compound & space group & system & method & remark & result & experimental value \\
\hline
monoclinic HfO2 & P21/c & Hg on Hf's site, net spin 1 μB at charge -3 and 0 μB at charge -4, in a metastable form at charge -4 & HISS & one charge is never the lowest (negative U) & ΔQ in the one-dimensional configuration coordinate diagram (-3/-4) 15.64 amu^½ Å; largest single-atom relaxation between charge states -3 and -4 1.12 angstrom & - \\
a-SiO₂ slab with 4.1 surface OH per nm² & - & reaction O-H* + Hf(NMe2)4 → O-Hf(NMe2)3* + HNMe2 (Hf(NMe2)4 = tetrakis(dimethylamido)hafnium) at a full inhibitor layer of methanesulfonic acid (bound by MeSO3H + OH* → CH3SO3* + H2O; 3.4 per nm²), less one molecule per cell,, slab cell with a surface area of 1.45 nm² & HSE06-D3(BJ)//r²SCAN+rVV10 & not checked against measurements; one patch of a glass that a learned potential made; the slab has a lower form & ΔEr for forming the adsorbed products from the non-interacting reactants -1.00 eV; ΔEr for non-interacting reactants going to non-interacting products -0.65 eV & - \\
CoCl₂⁺ formation from gas-phase CoCl₂Br (e⁻ + CoCl₂Br → CoCl₂⁺ + Br + 2e⁻) & - & - & PBE0-D3(BJ)//ωB97X-D3(BJ) & not checked against measurements & Eth (thermochemical, 0 K) 11.81 eV & - \\
B1 Co1 & Pnma, no. 62 & b < c < a & DFT (r2SCAN) & - & lattice constant a 5.117 angstrom; b 3.042 angstrom; c-axis length 3.880 angstrom & a = 5.25, b = 3.042, c = 3.956 Å (powder X-ray diffraction, on the paper's own axes) \\